1. zinc silicon nitride (R-3m): GGA-PBE calculated widest gap near the Fermi level 2.316 eV, calculated gap between filled and empty levels 2.316 eV
2. TaNb3Mo2 (P-3m1): SevenNet-0 (machine-learned potential) volume 17.4 Å³ per atom
3. gallium arsenide (R-3m): rSCAN volume 23.3 Å³ per atom; vs experiment: GaAs (F-43m): volume 22.59 Å³/atom (diffraction)
4. Ge2SbAuTe5 (P3m1): r²SCAN density of states within about 0.4 eV of the Fermi level 0.512 states/eV per atom
5. CsBe2BO3F2 (R32), neutral interstitial cesium (Cs_i), 36-atom cell: HSE06@PBE calculated widest gap near the Fermi level 5.022 eV, calculated gap between filled and empty levels 2.459 eV, net spin moment of the cell 1 μB, largest spin moment on one atom 0.109 μB; vs experiment: undoped CsBe2BO3F2 (R32): optical gap 8.23 eV (UV absorption edge)
6. PtNiAl2 (110) surface (P4/mmm), 8.4 Å film: GGA-PBEsol surface energy 1.46 J/m²
7. Ge3Sn3N8 (P-6): PET-MAD-S 1.6 (machine-learned potential) elastic constant C44 46.79 GPa, highest zone-centre vibration of the computed cell 852.0 cm⁻¹
8. Ir9Ag2Cu (Pm): GGA-PBE (remark: doubtful: it includes the strain energy of another functional's geometry) formation energy 0.20 eV per atom
9. Fe2SeTe (Pmmn): DFT-LDA magnetic moment 0.68 μB per atom
10. Hf3ZrO4S2Te2 (P1): DFT-LDA electron effective mass 0.71 electron masses
11. titanium dioxide(B) (C2/m): GGA-PBEsol volume 11.9 Å³ per atom; vs experiment: TiO2 (P42/mnm): volume 10.41 Å³/atom (diffraction)
12. LaPd2Sb2 (P4/nmm), substitutional lithium on the palladium site (Li_Pd) (4-fold site), 25% Li: r²SCAN lattice constant a 4.594 Å, lattice constant c 10.94 Å, mean distance from the doped site to its 4 nearest neighbours 2.715 Å, change in volume per atom 0.512 %
13. body-centered tetragonal carbon (101) surface, 4.3 Å film, hydrogen-capped: r²SCAN+D4 (remark: doubtful: it includes the strain energy of another functional's geometry) surface energy relative to the bulk and H2 molecules -0.477 J/m²
14. Ga5As4Sb (Cm), neutral vacant gallium site (Va_Ga) (site 1 of 5), 30-atom cell: PBEsol+D3 (remark: doubtful: the moment doesn't fit the electron count, so bands are partly filled on this k-mesh) net spin moment of the cell 0.555 μB, largest spin moment on one atom 0.059 μB
15. Ag2Ti2SiGe (100) surface (Pmn2_1), 5.7 Å film: DFT-LDA (remark: doubtful: it includes the strain energy of another functional's geometry) surface energy 1.91 J/m²
16. In3GaN4 (Pm), substitutional magnesium on the gallium site (Mg_Ga), 1 in 4: PBE+D3 (remark: doubtful: it includes the strain energy of another functional's geometry) substitution energy 0.53 eV
17. Ga4AlP5 (I-4m2), substitutional germanium on the phosphorus site (Ge_P) (site 2 of 3), 10% Ge: GGA-PBEsol lattice constant a 3.834 Å, lattice constant c 27.83 Å, mean distance from the doped site to its 4 nearest neighbours 2.440 Å, change in volume per atom 1.395 %
18. cubic zinc sulphide (110) surface, 9.5 Å film: GGA-PBEsol ionization energy 6.03 eV; vs experiment: ionisation energy 7.5 eV ((110) face, photoemission)
19. VRuSi (F-43m): GGA-PBE density of states within about 0.2 eV of the Fermi level 1.491 states/eV per atom, mean Fermi velocity 2.301 10⁵ m/s
20. four-layer hexagonal barium ruthenate, neutral vacant barium site (Va_Ba) (site 2 of 2), 40-atom cell: GGA-PBEsol mean outward shift of the defect site's first shell of neighbours 0.025 Å, largest shift of a host atom 0.138 Å
21. Mg2PtO4 (Imma), substitutional silver on the magnesium site (Ag_Mg) (4-fold site), 1 in 8: DFT-LDA (remark: doubtful) net spin moment of the cell 0.000 μB, largest spin moment on one atom 0.000 μB
22. silicon carbide (Cmmm), neutral carbon antisite on the silicon site (C_Si), 28-atom cell, C-rich: PET-MAD-S 1.6+D3(BJ) (machine-learned potential) formation energy 2.14 eV
23. Sr2NbTiO6 (P4/mmm): GGA-PBE density of states within about 0.4 eV of the Fermi level 0.215 states/eV per atom
24. MgTaNbO6 (100) surface (P4_2nm), 7.2 Å film: GGA-PBEsol (remark: doubtful: it includes the strain energy of another functional's geometry) surface energy 1.22 J/m²